DFT results

[r2SCAN] copper manganese oxide CuMnO₂ in C2/m: density = 5.46 g/cm³, energy above competing phases = -3 meV/atom, cohesive energy = 4.72 eV/atom; vs experiment: density 5.49 g/cm³ (crednerite, calculated from cell)
[r2SCAN+U] zirconium vanadium fluoride ZrVF₆ in Fm-3m (remark: not an altermagnet): spin polarisation of a current along its best direction = 0.00 %, largest altermagnetic splitting = 0.00 eV, mean altermagnetic splitting = 0.000 eV
[HSE06] cubic perovskite KO₃Pa: calculated least direct gap = 5.36 eV
[r2SCAN] zircon-type lutetium orthovanadate in I4₁/amd: calculated least direct gap = 3.32 eV; vs experiment: band gap 3.79 eV (normal-incidence reflectance maximum)